crystal	symmetry	case	experiment	functional	remark	result
AgRbK2Cl4	P2/m	-	-	PET-MAD-S 1.6 (machine-learned potential)	without LO-TO splitting	highest phonon wavenumber at q = 0 (without LO–TO splitting) 203 cm-1
MnNi5Ga4	P4/mmm	-	-	r²SCAN	-	average DOS within approximately ±0.2 eV of the Fermi level 0.471 states/eV per atom; degree of spin polarisation around EF -15.01 %; maximum local spin moment 3.625 Bohr magnetons
LaYO3	P-6m2	(0001) biaxial strain, ε = -1.6%	-	LDA	-	hole effective mass (harmonic mean over directions) 1.505 m_e; strain energy 7.245 meV per atom; ⟨σ∥⟩ (tension positive) -3.551 GPa
layered perovskite Sr2Nb2O7	Cmc21	(001) biaxial strain, ε = -1.5%	unstrained Sr2Nb2O7 (layered perovskite, Cmc21): band gap 3.9 eV	HSE	-	computed band gap 4.3 eV
MgSn3O4	I4mm	on the lattice of CdSn3O4	-	HSE06+D3(BJ)	-	average electron effective mass 0.30 m_e
2H-YCuO2	P63/mmc	(10-10) biaxial strain, ε∥ = +2.4%, ε⊥ = 0	-	LAK	-	average electron effective mass 0.74 m_e
ordered Mg0.4Hg0.2Zn0.4Te	I-4m2	-	-	r²SCAN	-	average electron effective mass 0.13 m_e
C2H2N4O12	P21/c	-	-	DD-RSH-CAM	-	computed band gap 9.4 eV
Zr2VGe6	C222	-	-	HSEsol	-	atomic volume 16 Å3/atom
Mn4Rh4CoIr3Si4	P-43m	-	-	GGA-PBEsol	-	average DOS within approximately ±0.4 eV of the Fermi level 0.567 states/eV per atom; degree of spin polarisation around EF -9.74 %; maximum local spin moment 3.524 Bohr magnetons
WHfSiGe3	C2	-	-	r²SCAN	-	average DOS within approximately ±0.2 eV of the Fermi level 0.218 states/eV per atom
Au3Mg	I4/mmm	-	Au3Mg (Cmcm): volume 16.92 Å³/atom (diffraction)	HSE	-	atomic volume 17 Å3/atom
ordered Sr0.5Ca0.5Y2O4	Amm2	-	-	DD-r²SCANH	-	computed band gap 5.7 eV
CoCN2	P63/mmc	-	-	GGA-PBEsol	-	formation enthalpy 0.2 eV per atom
NbCr5	Cmmm	-	-	GGA-PBEsol	-	frequency of the lowest Γ-point optical mode (negative values denote imaginary frequencies) 166.3 cm-1
K2ScInO4	P-6m2	+2% biaxial strain in the (0001) plane	-	HSE	-	a-axis lattice constant 3.329 Å; cell length c 24.33 Å; theoretical density 4.295 g/cm3; average nearest-neighbor distance ⟨dNN⟩ 2.340 Å; smallest first-neighbour distance of potassium 2.725 Å; largest K–ligand distance in the first coordination shell 2.754 Å
ordered In0.125Ga0.375Al0.5N	P3m1	+0.75% uniaxial strain parallel to [0001]	-	EV93	-	average electron effective mass 0.33 m_e
NbRu4Al3	I41/amd	-	-	GGA-PBEsol	-	polycrystalline longitudinal elastic wave velocity vl 6.649 km s⁻¹; speed of sound (shear waves, polycrystal) 3.615 km s⁻¹; Debye temperature from elastic wave velocities 500.9 K
NbAs2	C2/m	(001) biaxial strain, ε∥ = +2.4%, ε⊥ = 0	-	r²SCAN	-	strain energy 19.66 meV per atom; ⟨σ∥⟩ (tension positive) 7.019 GPa
C4H7I2NS2	Cc	P = 2.5 GPa	-	HISS	-	computed direct band gap 3.657 eV
Pb3CdBi	P21/m	on the lattice of In3CdBi	-	GGA-PBEsol	-	average nearest-neighbor distance ⟨dNN⟩ 3.160 Å; average distance from the Pb site to its 12 nearest neighbors 3.345 Å
Ca3WO6	P21/c	-1.2% uniaxial strain parallel to [100]	unstrained Ca3WO6 (P21/c): band gap 3.6 eV (powder, diffuse reflectance)	TASK	-	computed band gap 4.2 eV
ZnWO4	C2	-	-	PET-OMAD-S (machine-learned potential)	-	energy relative to the P2/c ordering 139.3 meV per atom
CdI2-type HfSe2	-	under +2.25% shear between [11-20] and [1-100]	unstrained HfSe2 (CdI2 type, P-3m1): band gap 1.13 eV (indirect, optical absorption)	HSE06+D3	-	computed band gap 1.0 eV
AgCuInGaSe4	I-4	(100) biaxial strain, ε∥ = +3%, ε⊥ = 0	-	SOGGA	-	strain energy 16.57 meV per atom; ⟨σ∥⟩ (tension positive) 3.529 GPa
Ba7Y3C2	Cmmm	on the lattice of Ba7Y3O2	-	r²SCAN	-	average DOS within approximately ±0.4 eV of the Fermi level 1.602 states/eV per atom
SiF4	C2/c	using the GeF4 cell parameters	-	r²SCAN+D3(BJ)	-	computed direct band gap 8.930 eV
LaInHgS3	Cmcm	+1% uniaxial strain along [100]	-	r²SCAN	-	a-axis lattice constant 4.321 Å; unit-cell edge length b 14.70 Å; cell length c 10.76 Å; theoretical density 5.348 g/cm3; average nearest-neighbor distance ⟨dNN⟩ 2.594 Å; smallest first-neighbour distance of indium 2.784 Å
ZrRuSi	P-62m	-	volume 15.78 Å³/atom (diffraction)	r²SCAN	-	atomic volume 16 Å3/atom
Fe2Co7	P-31m	-	-	OFR2	-	magnetic moment 1.9 μ_B/atom
alpha-cristobalite GeO2	P41212	-2.4% uniaxial strain along [110]	unstrained GeO2 (rutile, P42/mnm): band gap 4.6 eV	B3PW91	-	computed band gap 5.6 eV
Ag3TlGa2Se6	C2/m	-	-	vdW-DF	-	average DOS within approximately ±0.4 eV of the Fermi level 0.412 states/eV per atom